First-principles data

Calculations on scheelite-type yttrium orthovanadate with r2SCAN yield a density of 4.769 g/cm^3, a ⟨d_NN⟩ of 1.832 Å, a lattice parameter a of 5.034 Å, a cell parameter along the c axis of 11.20 Å and an average nearest-neighbor distance at the 8-coordinate Y site of 2.368 Å. In experiments on YVO4 (I41/a), a = 5.032, c = 11.233 Å (powder, synchrotron X-ray diffraction). In experiments on YVO4 (zircon, I41/amd), the density is 4.21 g/cm³.

With LDA, we obtain for TiNbMoAl (P4mm) (+1.8% shear, axes [001] and [110]) a calculated bandgap of 0.00 eV.

Calculations on Sc₃InGa₂N₆ (P3m1) with PBEsol yield a volume of 10.8 A^3/atom.

Calculations on In₂Te (R3̄m) (under 8 GPa) with MACE-MPA-0 (machine-learned potential) yield a lowest Γ-point phonon frequency excluding acoustic modes (imaginary reported as negative) of 61.55 cm⁻¹.